Simulation summary

compound, symmetry, system, method, calculated lowest direct band-gap energy E_dir [eV], measured
monoclinic ZrTiO4, Pc, -3.6% isotropic strain within the (010) plane, GW (G0W0 from PBE), 4.434, "unstrained ZrTiO4 (alloy, Pbcn): band gap 3.65 eV (diffuse reflectance at room temperature)"